SnSiO<sub>4</sub> (C222<sub>1</sub>) was studied in MACE-MPA-0 (machine-learned potential), where its volume per atom equals 17.9 Å³/atom. MgZnO<sub>2</sub> (P3m1) was studied in MACE-MPA-0 (machine-learned potential), where its formation energy equals -2.17 eV atom⁻¹. chalcopyrite ZnSiP<sub>2</sub> (I-42d) was studied in PBE0@PBE, where its calculated VBM–CBM gap equals 2.60 eV. When it is measured, the band gap is 2.14 eV (124 K, pseudodirect or indirect, weak, E perpendicular to c, possibly defect-related, absorption). Within r2SCAN, Cs<sub>2</sub>Tl<sub>2</sub>Br<sub>3</sub>Cl<sub>3</sub> (Fmm2) is found to have a length of lattice vector a of 11.18 Å, a b-axis length of 11.67 Å, a c lattice constant of 11.45 Å, a density of 4.537 g/cc, an average nearest-neighbour interatomic distance of 2.959 Å and a minimum first-shell distance around Cl of 2.619 Å. Within HSE06, Ge3Si (R3m) (-3% biaxial strain in the (10-10) plane, other dimensions held) is found to have a calculated VBM–CBM gap of 0.86 eV. Within PBE, TaNbPt<sub>6</sub> (P4/mmm) is found to have a formation energy of -0.53 eV atom⁻¹. In<sub>3</sub>GaP<sub>2</sub>As<sub>2</sub> (P-4m2) was studied in rev-vdW-DF2, where its calculated VBM–CBM gap equals 0.00 eV. NiCu (Cmmm) was studied in PBEsol (remark: doubtful), where its DOS within ~0.2 eV of E<sub>F</sub> equals 0.870 states/eV per atom. ReNBr (P-6m2) was studied in rVV10, where its volume per atom equals 14.9 Å³/atom. CsCl-type LiHg (Pm-3m) was studied in PBE+D3, where its bulk modulus equals 32 GPa. Within WC, InFeNP (Pmm2) (ε<sub>biax</sub> = +1.5% in the (001) plane) is found to have a DOS within ~0.2 eV of E<sub>F</sub> of 0.551 states/eV per atom and an average v<sub>F</sub> of 3.608 10⁵ m/s. D022 TiAl3 (I4/mmm) was studied in PBE, where its lowest optical-branch frequency at the BZ center (negative for an imaginary mode) equals 197.2 cm^-1. CsCl-type ScAl (ε<sub>biax</sub> = +1.2% in the (001) plane) was studied in PBE, where its calculated VBM–CBM gap equals 0.00 eV. Ga<sub>8</sub>Te<sub>3</sub>Se<sub>3</sub>S<sub>2</sub> (Cm) was studied in PBE+D3(BJ), where its formation energy equals -0.49 eV atom⁻¹. Within MACE-MPA-0 (machine-learned potential), GeSc<sub>4</sub>Te<sub>7</sub> (P-3m1) (remark: doubtful: it includes the strain energy of another functional's geometry) is found to have a formation energy of -0.97 eV atom⁻¹. Within LDA, MoAg (Cmmm) is found to have a DOS within ~0.2 eV of E<sub>F</sub> of 0.669 states/eV per atom. Within PBEsol, Fe<sub>2</sub>Se<sub>3</sub>O<sub>9</sub> (P6<sub>3</sub>/m) (+1.5% uniaxial deformation along [0001]) (remark: not the ground state) is found to have an average electron effective mass of 1.72 m0. Within PBEsol, MgCd<sub>3</sub>S<sub>2</sub>Se<sub>2</sub> (Amm2) (ε<sub>biax</sub> = -1.2% in the (010) plane) is found to have a directional harmonic mean hole mass ⟨1/m<sub>h</sub>*⟩⁻¹ of 0.287 m0, a strain energy E<sub>s</sub> of 2.064 meV per atom and an average of the two in-plane principal stresses (tension taken as positive) of -0.972 GPa. Within PBEsol, Mg<sub>4</sub>ZrTiO<sub>8</sub> (C2/m) (+3% uniaxial deformation along [001]) is found to have a strain energy E<sub>s</sub> of 7.438 meV per atom and a σ (uniaxial, tension positive) of 7.138 GPa. Within PBE, pre-perovskite PbTiO3 (I4/m) (remark: doubtful: it includes the strain energy of another functional's geometry) is found to have a formation energy of -2.33 eV atom⁻¹. In the lab, PbTiO3 (distorted CaTiO3 type, P4mm) shows a formation enthalpy of -286.5 kcal/mol (298 K). Within HSE06@PBE, KLiSnN2 (P-4m2) (+0.5% equibiaxial strain in (100)) is found to have a calculated VBM–CBM gap of 1.51 eV. Within AM05, LaHgAl<sub>3</sub> (I4mm) is found to have a bulk modulus of 83 GPa. WMoO<sub>6</sub> (P4/mmm) was studied in PET-OMAD-S (machine-learned potential), where its G<sub>H</sub> equals 120.0 GPa, its VRH Young's modulus equals 305.8 GPa, its elastic stiffness c11 equals 590.4 GPa, its elastic stiffness c12 equals 44.09 GPa, its elastic stiffness c13 equals 44.98 GPa and its elastic stiffness c33 equals 587.8 GPa. Within revTPSS, TaNbN<sub>2</sub> (C2) (-2.4% uniaxial deformation along [100]) (remark: doubtful) is found to have an average electron effective mass of 0.47 m0. Within GFN1-xTB (tight binding), CaF2-type CoSi<sub>2</sub> (+1.5% uniaxial deformation along [110]) is found to have a volume per atom of 13.7 Å³/atom. In experiments on unstrained CoSi2 (Fm-3m), the volume is 12.87 Å³/atom (diffraction). Within HSE06@PBE, PbCdGeS<sub>4</sub> (I-4) (ε<sub>biax</sub> = -1.2% in the (001) plane) is found to have a calculated lowest direct bandgap of 3.082 eV. Ni<sub>5</sub>Zn<sub>4</sub>Sn (P4/mmm) was studied in PBE, where its DOS within ~0.2 eV of E<sub>F</sub> equals 0.527 states/eV per atom. Within GLLB-SC, hexagonal GeSb<sub>4</sub>Te<sub>7</sub> (-0.5% uniaxial deformation along [0001]) is found to have a calculated lowest direct bandgap of 0.293 eV. Within LDA, h-BN (P6<sub>3</sub>/mmc) (+1.6% uniaxial deformation along [1-100]) (remark: doubtful) is found to have a directional harmonic mean hole mass ⟨1/m<sub>h</sub>*⟩⁻¹ of 0.942 m0. Within PBE, half-Heusler TiNiSn (ε<sub>biax</sub> = +1.5% in the (001) plane) is found to have a volume per atom of 17.9 Å³/atom. In the lab, unstrained TiNiSn (F-43m) shows a volume of 17.44 Å³/atom (diffraction). Within revTPSS, KLiTaNbO<sub>6</sub> (R3) is found to have an average electron effective mass of 0.85 m0. Within r2SCAN, Te (Pm-3m) is found to have a DOS within ~0.2 eV of E<sub>F</sub> of 0.562 states/eV per atom.